First-principles data

Crystal & Symmetry & Case & Theory & Remark & Result & experimental value \\
\hline
FrSnAs & P6$_{3}$mc & (10-10) surface plane, 7.3 Å thick & r2SCAN+rVV10+SOC & doubtful: it includes the strain energy of another functional's geometry & E$_{surf}$ 0.52 J m-2 & - \\
lithium chloride (LiCl) & F-43m & (110) surface plane, 15.4 Å thick & HSE & - & computed minimum direct band gap 7.197 eV & bulk LiCl (Fm-3m): band gap = 9.4 eV \\
NaBrF$_{2}$ & P6$_{3}$/mmc & point defect Cl$_\text{Br}$, sublattice concentration 1/8 & MACE-MPA-0 (machine-learned potential) & - & energy of substitution 0.34 eV & - \\
W$_{6}$Ag & R-3 & (11-20) surface plane, 11.9 Å thick & HSE & - & DOS near E$_{F}$ (about ±0.2 eV) 0.565 states/eV per atom & - \\
YAl & Pm-3m & point defect Al$_\text{Y}^{0}$, calculated in a cell of 32 atoms & HSE & - & DOS near E$_{F}$ (about ±0.4 eV) 0.342 states/eV per atom & - \\
TaW$_{2}$S$_{4}$Se$_{2}$ & Cm & nanosheet, 2-layer slab & HSE06+D3(BJ) & - & computed E$_{gap}$ 0.00 eV & - \\
SrSi2-type barium disilicide & - & - & HISS & - & computed widest gap in the density of states around E$_{F}$ 0.513 eV; computed E$_{gap}$ (HOMO-LUMO) 0.513 eV & BaSi2 (phase not stated): band gap = 1.3 eV (indirect, approximate) \\
Cu$_{2}$HgGeSSe$_{3}$ & Cm & (010) surface plane, 12.1 Å thick & GGA-PBEsol & - & E$_{surf}$ 0.51 J m-2 & - \\
NbTe$_{2}$Se & Pm & - & rev-vdW-DF2 & - & DOS near E$_{F}$ (about ±0.4 eV) 0.487 states/eV per atom & - \\
KIrS$_{2}$ & P-3m1 & (11-20) surface plane, 14.7 Å thick & HSE12+SOC & - & electron affinity χ 2.18 eV & - \\
Sr$_{5}$InAl$_{8}$ & R-3m & - & HSE & - & DOS near E$_{F}$ (about ±0.4 eV) 0.368 states/eV per atom & - \\
InGaB$_{2}$N$_{4}$ & I-42m & - & HSE & - & lattice constant a 4.074 Å; c-axis length 8.785 Å & - \\